Calculated properties

DFT-PBEsol run on ScInN₂ (R3m), ε_[112̄0] = +1.5%, uniaxial finished: K0 = 139 GPa
DFT-PBEsol run on rock-salt scandium monoarsenide (Fm3̄m) finished: cell parameter a = 5.411 Å, crystal density = 5.027 g/cm^3, mean distance to the closest neighbouring atom = 2.705 Å, minimum distance from Sc to its nearest neighbors = 2.705 Å, largest Sc–ligand distance in the first coordination shell = 2.705 Å [observed: a = 5.464 Å (rock salt (NaCl-type), 300 K, powder XRD)]
PET-OMAD-S (machine-learned potential) run on TiRu (R3̄m) finished: K0 = 206 GPa
DFT-PBEsol run on MoAl₅ (P6₃22) finished: formation energy from the elements = -0.24 eV per atom